{"compound": "YOsAl", "space_group": "Imma", "method": "r²SCAN", "total magnetic moment per atom [μB/atom]": 0.0}
{"compound": "Sc₂B", "space_group": "R3̄m", "method": "r²SCAN", "density [g/cm³]": 2.75, "energy relative to competing phases [meV/atom]": 331, "cohesive energy (E_coh) [eV/atom]": 4.87}
{"compound": "V3(PO4)2", "space_group": "P4332", "method": "r2SCAN+U", "calculated VBM–CBM gap [eV]": 2.8}
{"compound": "Mn3Co", "space_group": "P42/mnm", "method": "r²SCAN", "largest atom-resolved magnetic moment [Bohr magnetons]": 3.51, "Js [T]": 0.00, "absolute spin polarisation at the Fermi level [%]": 0.00, "E(lowest non-FM order) − E(FM) [meV per magnetic atom]": -197}
{"compound": "HfAl4GeSb", "space_group": "P4/nmm", "method": "r²SCAN", "E_form [eV/atom]": -0.1}
{"compound": "ScMn₃Si", "space_group": "C2/m", "method": "r²SCAN", "E_form [eV/atom]": -0.3}
{"compound": "YTh₃Cr₈Al₆C₆", "space_group": "Cm", "method": "GGA-PBEsol", "total magnetic moment per atom [μB/atom]": 0.0}
{"compound": "Sr₃VO₅", "space_group": "Pnma", "method": "r2SCAN+U", "largest atom-resolved magnetic moment [Bohr magnetons]": 0.69, "Js [T]": 0.00, "E(lowest non-FM order) − E(FM) [meV per magnetic atom]": -2}
{"compound": "NiCoMoS4", "space_group": "I-42d", "method": "r2SCAN+rVV10", "remark": "the magnetic order is undecided", "total magnetic moment per atom [μB/atom]": 0.1}
{"compound": "Cu5O4F", "space_group": "P-1", "method": "r²SCAN", "density [g/cm³]": 5.92, "energy relative to competing phases [meV/atom]": 47, "cohesive energy (E_coh) [eV/atom]": 4.02}
{"compound": "LiLuZnWO₆", "space_group": "P2₁", "method": "r2SCANh", "E_form [eV/atom]": -2.6}
{"compound": "Ca₂LaSnN", "space_group": "P4/mmm", "method": "r²SCAN", "total magnetic moment per atom [μB/atom]": 0.0}
{"compound": "Mg₃Al₃N₅", "space_group": "R3m", "method": "HSE", "E_form [eV/atom]": -1.1}
{"compound": "Zr₂AgB₃", "space_group": "P3̄m1", "method": "r²SCAN", "E_form [eV/atom]": -0.8}
{"compound": "millerite (NiS)", "method": "r2SCAN+rVV10", "cell volume per atom [Å^3/atom]": 14, "observed": "volume 14.02 Å³/atom (diffraction)"}
{"compound": "Ga3CrTe6", "space_group": "P21/m", "method": "r2SCAN+rVV10", "cell volume per atom [Å^3/atom]": 30}
{"compound": "BaZrN₂", "space_group": "P4/nmm", "method": "r²SCAN", "K0 [GPa]": 108}
{"compound": "MgFeGa", "space_group": "Pmma", "method": "r²SCAN", "cell volume per atom [Å^3/atom]": 16}
{"compound": "NaLiHgGe(021) surface", "space_group": "P2₁/m", "method": "r2SCAN+rVV10", "γ_surf [J/m²]": 0.5}
{"compound": "TlAgF₄", "space_group": "P2₁/c", "method": "HSE", "calculated direct band gap [eV]": 1.20, "bandgap calculated with spin–orbit coupling (SOC) [eV]": 1.16}
{"compound": "CaMg₄Zn₄P₆", "space_group": "P3̄m1", "method": "r²SCAN", "E_form [eV/atom]": -0.7}
{"compound": "Sb₃S₄", "space_group": "P3̄m1", "method": "r2SCAN+rVV10", "E_form [eV/atom]": -0.2}
{"compound": "CaTiVCoCu", "space_group": "Cmcm", "method": "r²SCAN", "cell volume per atom [Å^3/atom]": 18}
{"compound": "Sc₃AlC₂OF₂", "space_group": "P6₃mc", "method": "r²SCAN", "density [g/cm³]": 3.69, "energy relative to competing phases [meV/atom]": 39, "cohesive energy (E_coh) [eV/atom]": 6.26}